BEEF-vdW predicts that cubic Cl$_{2}$Sr (remark: without LO-TO splitting) has an ω$_{max}$(Γ) of 172 cm⁻¹.

MACE-MPA-0 (machine-learned potential) gives Ti4Ta4SiGe3 (space group Amm2) (on the lattice of Zr4Ta4SiGe3) a lowest zone-center optical phonon frequency (negative if imaginary) of -50.26 cm⁻¹.

DFT-r2SCAN gives Pd2AuCu3 (space group P4/mmm) a volume per atom of 13.6 Å3/atom.

PET-OMat-S (machine-learned potential) gives AsBiLi$_{6}$ (space group P$\bar{6}$m2) a formation energy per atom of -0.60 eV per atom.

B1WC gives chalcopyrite ZnSnP2 (space group I-42d) a computed smallest direct gap of 1.675 eV. Experiment gives ZnSnP2 (I-42d) a band gap of 1.66 eV (298 K, direct).

DFT-PBEsol gives Ga$_{2}$Se$_{2}$Te (space group I4$_{1}$md) a volume per atom of 28.2 Å3/atom. Experiment gives it a volume of 28.26 Å³/atom (diffraction).

DFT-r2SCAN predicts that CrMn$_{2}$Ni (space group Fm$\bar{3}$m) ((001) biaxial strain, ε = +1.2%) has a lowest zone-center optical phonon frequency (negative if imaginary) of 148.3 cm⁻¹.

optB86b-vdW gives AgCu5Sn2 (space group Amm2) (remark: doubtful: it includes the strain energy of another functional's geometry) a formation energy per atom of 0.03 eV per atom.

DFT-r2SCAN gives ClIO$_{2}$Tl$_{2}$ (space group Pmm2) (remark: doubtful: it includes the strain energy of another functional's geometry) a formation energy per atom of -0.73 eV per atom.

DFT-PBEsol gives B$_{4}$InN$_{5}$ (space group Imm2) a hole conductivity effective mass (directional harmonic mean) of 1.009 m_e, an arithmetic mean of the Voigt and Reuss shear moduli of 216.5 GPa, a Hill Young's modulus E$_{H}$ of 524.8 GPa, a ν$_{VRH}$ of 0.212 and an aggregate compressional wave velocity V$_{P}$ of 10.69 km s⁻¹.

DFT-r2SCAN gives SrYRu2Si2 (space group P4mm) (on the lattice of LaYRu2Si2) a phonon contribution to the basal-plane electrical resistivity at 300 K of 77.37 μΩ-cm, a ρ$_{c}$ (phonon-limited, 300 K) of 70.79 μΩ-cm, an electron-phonon coupling constant λ of 0.403 and an electronic mean free path at T = 300 K of 2.904 nm.

DFT-PBEsol gives Ag$_{2}$Al$_{2}$OS$_{3}$ (space group Pc) a hole conductivity effective mass (directional harmonic mean) of 1.223 m_e, an arithmetic mean of the Voigt and Reuss shear moduli of 19.40 GPa, a Hill Young's modulus E$_{H}$ of 52.45 GPa, a frequency of the highest optical mode at Γ in the computed cell of 817.1 cm⁻¹, a ΔE$_{mix}$ vs. Pna21 AgAlO$_{2}$ and Pna21 AgAlS$_{2}$ of 16.17 meV atom⁻¹ and a ν$_{VRH}$ of 0.352.